Simulation summary

DFT (r2SCAN) predicts that CeNiBC (P4/nmm) (remark: the magnetic order is undecided) has a magnetic moment per atom of 0.09 μB per atom.
r2SCAN+rVV10, with faces that PET-OMat relaxed and DFT didn't predicts that Zn2EuAs2 (P-3m1) (face: (0 0 1)) has an E_f of a 5 nm particle (ML-relaxed slabs, no DFT relaxation) of -0.754 eV per atom.
DFT (r2SCAN) predicts that NaVO2(OH)2 (Pnma) has a volume of 12.4 A^3/atom.
VASP (PBEsol with hybrid band edges) predicts that BP incorporating 40% BAs and 10^18.5 beryllium atoms per cm³, grown at 900 °C with anion share 0.4 under a hydrogen pressure of 10^−3 bar and subsequently heat-treated at 575 °C (remark: an upper limit) has a decimal logarithm of the compensation charge density in cm⁻³ of 12.
DFT (r2SCAN) gives Mg2Ni2Si (Immm) a volume of 14.6 A^3/atom.
HSE06+D3 predicts that TcLiO2F4 (P-421m) has a volume of 12.1 A^3/atom.
HSE06+D3 predicts that ZnCu2GeO4 (Pc) has a magnetic moment per atom of 0.00 μB per atom.
DFT (r2SCAN) predicts that AlMg3P3 (P2/m) has a volume of 21.6 A^3/atom.
DFT (r2SCAN) gives the (100) surface of La2Ru2Al3 (I213) a vacuum work function of 2.49 eV.
r2SCAN, for its lowest face predicts that MoO5P (P4/n) has an E_surf of 0.17 J/m² and an ionization potential of the surface of 6.33 eV.
r2SCAN+rVV10 predicts that Pd3US4 (Pm-3n) has a formation energy per atom of -0.98 eV per atom.
r2SCAN+rVV10 gives UBaO4 (P-1) a volume of 18.6 A^3/atom.
DFT (r2SCAN) gives Y2Ru2Al (Immm) a volume of 20.1 A^3/atom.
a learned potential, on slabs that it relaxed and DFT didn't gives CsYCu2P2 (P-3m1) (face: (0 0 1)) a ⟨γ⟩_Wulff (MLIP-relaxed slabs, not DFT-relaxed) of 0.71 J/m², a Wulff area fraction of the main facet family from slabs relaxed with a machine-learning potential but not with DFT of 36 %, an equilibrium morphology flatness from MLFF-optimised slabs without DFT re-optimisation of 1.66, a Wulff shape elongation (MLIP-relaxed slabs, no DFT relaxation) of 1, a Wulff shape sphericity (MLIP-relaxed slabs, no DFT relaxation) of 0.89 and an area fraction of {001} facets in the Wulff shape (MLIP-relaxed slabs, no DFT relaxation) of 36 %.
r2SCAN+rVV10 gives interstitial silver (Ag_i) in Cd3GeSe5 (C2221) a binding energy E_b of one inserted Ag atom of -0.67 eV, a volume occupied by a single inserted Ag atom of 24.9 Å3 and a change in total cell magnetisation on addition of one silver atom of 0.00 μB.
hybrid DFT (HSE06) gives Ba2SiSe4 (P21/m) a calculated smallest direct band-gap energy E_g,dir of 3.29 eV.
DFT (r2SCAN) gives K2NiAs2 (Cmcm) a magnetic moment per atom of 0.00 μB per atom.
VASP (PBE) with frozen cores predicts that W–4Os strained −1% glide, +1% normal has a shear modulus μ of 156 GPa, a (C_11 − C_12)/2 of 163 GPa and a lattice friction stress at 0 K of 0.315 GPa.
RPBE gives NiPrH3 (Cmcm) (compare: mixture) (remark: 4f moments left out) a largest atomic magnetic moment calculated with the RPBE functional of 0.53 μB.
DFT (r2SCAN) gives Pt2TiH (I-4m2) a formation energy per atom of -0.53 eV per atom.
DFT (r2SCAN) gives AlFe2B2 MAB phase a volume of 9.1 A^3/atom. In the lab, it shows a volume of 9.28 Å³/atom (diffraction).
VASP (PBE+U) gives the Sr dopant in Al26Ga10N36 a defect level above the VBM of 1.317 eV, a log10 of the hole-capture rate coefficient of -9.37 cm³/s, a DLTS T_max of 679 K and an electron capture coefficient (radiative) of 0.0746 10⁻¹³ cm³/s.
VASP (PBEsol with hybrid band edges) gives diamond (C), doped with 10^16.3 cm⁻³ B, grown at 1100 °C with 10^−3 bar of hydrogen, annealed at 1100 °C (remark: hydrogen from H2 or its compound with the anion, whichever gives it the lower chemical potential) a decimal logarithm of the hole number density per cubic centimetre of 14.51 and a supersaturation expressed as a chemical potential difference of -1.01 eV.
RPBE gives the (11-20) Ru5V2TiGe2 surface (R3m) an energy of nitrogen adsorption with the revised Perdew–Burke–Ernzerhof (RPBE) functional of -1.33 eV.
vdW-DF-cx gives GaTeCl (Pnnm) a formation energy per atom of -0.74 eV per atom.
rev-vdW-DF2 predicts that the (010) surface of NaTl3OBr2 (Imm2) has an E_surf of 0.05 J/m².
r2SCAN+rVV10 predicts that CaC6 (P63/mmc) (spin-unpolarized) has a theoretical density of 2.59 g/cm3, an E_coh of 7.00 eV per atom and a N(E_F) of 0.21 per eV per atom.
DFT (r2SCAN) predicts that YTaON2 (Ama2) has a formation energy per atom of -2.18 eV per atom.
r2SCAN+rVV10 gives Zr2ScPo4Te2 (C2/m) a theoretical density of 7.55 g/cm3, a ΔE vs. competing phases of 33 meV per atom and a N(E_F) of 0.23 per eV per atom.
PET-MAD gives the (001) surface of ThOsIrSiP (P4/nmm) a ΔE_ads of undissociated N2 (relaxed and computed with an ML potential) of -2.01 eV.
VASP (PBEsol with hybrid band edges) predicts that SnSe, doped with 10^16.3 cm⁻³ Ga, grown at 400 °C with anion share 1 has a decimal logarithm of the hole number density per cubic centimetre of 18.56, an acceptor level above the valence band maximum of 0.114 eV and a supersaturation expressed as a chemical potential difference of 0.0608 eV.
DFT (r2SCAN) predicts that Ir2NdSi2 (I4/mmm) (remark: 4f moments left out) has a magnetic moment per atom of 0.00 μB per atom.